compound; space group; case; method; remark; result; experiment
Au3PdZr2; P4mm, tetragonal; neutral antisite Pd on the Au sublattice (next to 5 Au and 5 Zr), calculated in a cell of 24 atoms; HSE12s; -; density of states within about 0.4 eV of the Fermi energy 0.308 states/eV per atom; -
diamond (carbon); -; -; HSE03; -; "calculated largest spacing between adjacent energy levels near the Fermi level 5.061 eV; calculated HOMO-LUMO gap 5.061 eV"; band gap 5.47 eV (diamond)
Pb2MgS3; Immm, orthorhombic; -; r2SCAN+rVV10; doubtful; harmonic average of the effective mass of holes over crystal directions 0.415 m0; -
AgHfGe2(101) surface; P4/nmm, tetragonal; 10.7 Å thick film; r2SCAN+rVV10; -; work function 4.99 eV; -